Calculated properties

r²SCAN+rVV10 gives a (201)-oriented surface of Sc₂AgSi₂ (P4/mbm) a surface energy of 1.47 J/m².
r²SCAN with the gap of HSE06, with independent particles gives K₄ZnAs₂ (R3̄m) a film's extinction coefficient k at 193 nm of 1.58 and a film's refractive index n at 193 nm of 1.25.
HSE06 predicts that BaAu₂GeSe₄ (I222) has a calculated least direct gap of 1.04 eV and a calculated band gap with spin-orbit coupling of 1.02 eV.
r²SCAN with the gap of HSE06, with independent particles gives Cs₃OsO₄ (I4/mmm) a film's extinction coefficient k at 193 nm of 1.31, a film's refractive index n at 193 nm of 1.59 and a thickness for an optical density of 3 at 193 nm of 82 nm.
r²SCAN+U gives K2CoV2O7 (P-421m) a lowest optical vibration at Γ of 59 cm⁻¹.
AMSET without the carriers' screening of phonons (r²SCAN's bands fitted to HSE06's, with spin-orbit coupling) predicts that BaInGeH (P3m1) has a share of polar phonons in the pure crystal's scattering of holes at 600 K of 95 %, a ratio of the best axis's peak power factor with holes at 600 K by AMSET to the worst axis's at that doping of 5.0, a peak power factor with holes at 600 K by AMSET along the best axis of 19.0 μW/(cm K²), a conductivity with 10¹⁹ holes per cm³ at 600 K by AMSET of 150 S/cm and a mobility with 10¹⁹ holes per cm³ at 600 K by AMSET of 94 cm²/(V s).
r²SCAN+rVV10 gives the (11-1) surface of Tl5Hg2Te5 (C2/m) a surface energy of 0.31 J/m².
r2SCAN predicts that LaPtSi₂ (Cmcm) has a bulk modulus of 124 GPa.
r2SCAN gives CuSc5Se4 (I4/m) a density of 4.98 g/cm³, an energy above competing phases of 28 meV/atom, a cohesive energy of 4.91 eV/atom and a states at Fermi level of 0.30 per eV per atom.
r²SCAN+rVV10 predicts that the (105) surface of Pt4Au5 (I4/mmm) has a work function of 5.33 eV.
optB86b-vdW gives Ba8O7 (Fm-3m) (remark: the magnetic order is undecided) a net magnetic moment of 0.08 μB per atom.
r2SCAN predicts that FeAl₃ (P4₂/mnm) has a calculated least direct gap of 0.88 eV.
HSE06 gives scheelite-type ZrGeO₄ a calculated band gap of 5.79 eV.
DD-RSH-CAM with spin-orbit coupling gives CaSnO₃ (Pnma) a calculated excess of the least direct gap over the band gap by DD-RSH-CAM of 0.00 eV.
r²SCAN+U gives SrCa₂V₂O₈ (R3̄) a formation energy of -3.05 eV per atom.
r2SCAN gives Fe₂PdAl₂B₂ (Cmmm) a shear modulus of 110 GPa and a Young's modulus of 279 GPa.
r2SCAN gives the (10-1) surface of Rb2PaF7 (C2/c) a surface energy of 0.23 J/m².
HSE06 predicts that Ho2O2(SO4) (C2/c) (remark: 4f levels left out) has a calculated band gap of 7.14 eV.
r²SCAN+rVV10 predicts that a (100)-oriented surface of GeSbSe (C2/m) has a surface energy of 0.19 J/m².
derived from AMSET without the carriers' screening of phonons (r²SCAN's bands fitted to HSE06's, with spin-orbit coupling), and from the phonons' Boltzmann equation (r²SCAN+rVV10) gives stannite Ag₂ZnSnS₄ a peak figure of merit with electrons at 900 K for the lattice scaled from 300 K of 0.892.
r2SCAN predicts that Ti₃MoAl₂ (P3̄m1) has a resistivity at 300 K of a square wire 8 nm wide in r2SCAN of 106.3 μΩ cm.
HSE06 gives TlTaCl₆ (C2/c) a complexity factor of the electrons in HSE06 of 1.1, an electron mass in HSE06, in the lightest direction of 0.892 mₑ, an electron mass in HSE06, in the heaviest direction of 4.17 mₑ, a least vertical distance from the electrons' band to the next, near its edge, in HSE06 of 0.13 eV, an assured complexity factor of the electrons in HSE06 of 1.1 and an assured density-of-states mass of the electrons in HSE06 of 1.82 mₑ.
HSEsol predicts that In₃GaSb₄ (P4̄3m) has a volume of 32.4 Å³ per atom.
Boltzmann equation in r²SCAN predicts that Ti5Al2CN2 (R3m) (temperature: 300, grain: 20) has a mean width of the phonons, as a share of their frequency, at 300 K by the Boltzmann equation in r2SCAN of 0.40 % and a share of the lattice thermal conductivity that is tunnelling between modes at 300 K by the Boltzmann equation in r2SCAN of 0.35 %.
Experiment gives BaMgF4 (Cmc21) a volume of 14.50 Å³/atom (200 K, diffraction). r²SCAN+rVV10 gives BaMgF₄ (Cmc2₁) a volume of 14.1 Å³ per atom.
G0W0 with the Bethe-Salpeter equation (from r²SCAN) predicts that rock-salt CaO (Fm-3m) has an energy of the lowest direct exciton by G0W0 and the Bethe-Salpeter equation of 6.36 eV and a calculated binding energy of the exciton that the optical gap counts of 0.54 eV.
TASK gives MgAl₂Te₄ (I4̄) a calculated excess of the least direct gap over the band gap in TASK of 0.02 eV.
Boltzmann equation in r²SCAN predicts that Ra2Si (Pnma) has a share of the lattice thermal conductivity that is tunnelling between modes at 300 K by the Boltzmann equation in r2SCAN of 10.67 %, a ratio of the lattice thermal conductivity in r2SCAN at 300 K in the best direction to that in the worst of 1.11, a lattice thermal conductivity in r2SCAN at 300 K in the worst direction of 0.76 W/(m K), a mean width of the phonons, as a share of their frequency, in r2SCAN at 300 K of 2.9 % and a mean lattice thermal conductivity at 300 K by the Boltzmann equation in r2SCAN of 0.81 W/(m K).
r²SCAN, from the optical spectrum gives ThGe₂ (Cmcm) a plasma energy of the free electrons of 3.40 eV.
PBE0 gives K₂SrP₄O₁₂ (I4̄) (remark: without LO-TO splitting) a highest zone-center phonon frequency of 1288 cm⁻¹.
r²SCAN+rVV10 predicts that MgHgSe₂ (I4̄2d) has a lowest optical vibration at Γ of 26 cm⁻¹ and a highest vibration at Γ, with the longitudinal shift of 314 cm⁻¹.
Boltzmann equation in r²SCAN predicts that AgCuCdSiSe₄ (I4̄) (temperature: 300) has a mean lattice thermal conductivity at 300 K by the Boltzmann equation in r2SCAN of 1.12 W/(m K), a lattice thermal conductivity in its worst direction at 300 K by the Boltzmann equation in r2SCAN of 1.10 W/(m K), a ratio of the best direction's lattice thermal conductivity to the worst's at 300 K by the Boltzmann equation in r2SCAN of 1.02, a mean width of the phonons, as a share of their frequency, at 300 K by the Boltzmann equation in r2SCAN of 4.36 % and a share of the lattice thermal conductivity that is tunnelling between modes at 300 K by the Boltzmann equation in r2SCAN of 10.43 %.